DFT results

When a neutral W vacancy defect (site 3 of 3) in TaVW₄Mo₂ in P4̄m2 (supercell size: 32 atoms, reference: pure elements) is calculated with PET-MAD-S 1.6 (machine-learned potential), the formation energy is 3.16 eV. When V₄GaGeC₂(112̄0) surface in P6̄m2 (4.4 Å thick film) is calculated with hybrid DFT (HSE06), the density of states within about 0.2 eV of the Fermi level is 0.163 states/eV per atom. We ran DFT (r2SCAN) on O-site Si (6-fold site) in A-type La₂O₃ (with 11.1% silicon) and found that its lattice constant a is 4.022 Å, its lattice constant c is 6.512 Å, its mean distance from the doped site to its 6 nearest neighbours is 3.010 Å and its change in volume per atom is 11.39 %. When LiGaAs₂O₇ in C2 is calculated with DFT (r2SCAN), the lattice constant a is 6.657 Å, the lattice constant b is 8.191 Å and the lattice constant c is 4.703 Å. Experiment gives LiGaAs2O7 (C2) a = 6.638, b = 8.181, c = 4.696 Å (single crystal, 293 K, single-crystal X-ray diffraction, on the paper's own axes). When MgPtPdAl in F4̄3m is calculated with DFT (r2SCAN), the density of states within about 0.2 eV of the Fermi level is 0.358 states/eV per atom and the mean Fermi velocity is 9.196 10⁵ m/s. When IrRhCoAl₃ in P4mm is calculated with DFT (r2SCAN), the lattice constant a is 2.949 Å, the lattice constant c is 8.759 Å, the density is 9.483 g/cm³, the mean distance to the nearest neighbour is 2.526 Å and the shortest distance between two atoms is 2.481 Å. We ran DFT (r2SCAN) on Pt-site Ir (next to 3 Pt and 3 Te) in mitrofanovite Pt₃Te₄ (1-in-12 replacement) and found that its substitution energy is 0.82 eV. When ScNi₂B₂C(100) surface in I4/mmm (5.0 Å thick film) is calculated with DFT (PBEsol), the surface energy is 2.62 J/m2. When YPt4Ge in Pmma is calculated with hybrid DFT (HSE06), the density of states within about 0.4 eV of the Fermi level is 0.257 states/eV per atom. When hcp Ba(101̄0) surface (3.8 Å thick film) is calculated with DFT (r2SCAN), the work function is 2.27 eV. Measurements on Ba (Im-3m) find a work function of 2.52 eV (thermionic). We ran WC on Li8Rh4Al3Ga in P-43m (remark: doubtful: it includes the strain energy of another functional's geometry) and found that its energy of mixing from Li2RhGa and Li2RhAl in the F-43m structure is -0.786 meV/atom. When Sc6Hf3TiN8 in Cm is calculated with MACE-MPA-0 (machine-learned potential), the formation energy is -1.73 eV/atom. When a neutral O interstitial defect in Hg₂Zn₃Se₂Te₃ in Cm (supercell size: 30 atoms, reference: pure elements) is calculated with PBEsol+D3(BJ) (remark: doubtful: it includes the strain energy of another functional's geometry), the formation energy is -0.60 eV. We ran DFT (r2SCAN) on La₆CuAuAl₆Si₄ in P6̄2m and found that its density of states within about 0.4 eV of the Fermi level is 0.441 states/eV per atom and its energy of mixing from La3CuAl3Si2 and La3AuAl3Si2 in the P-62m structure is -1.646 meV/atom. We ran DFT (PBEsol) on the (110) surface of MgSc2Ir in P4/mmm (4.4 Å film) and found that its surface energy is 1.19 J/m2. When the (110) surface of Sc5Co4Pd in P4/mmm (8.7 Å film) is calculated with DFT (PBEsol), the work function is 3.92 eV.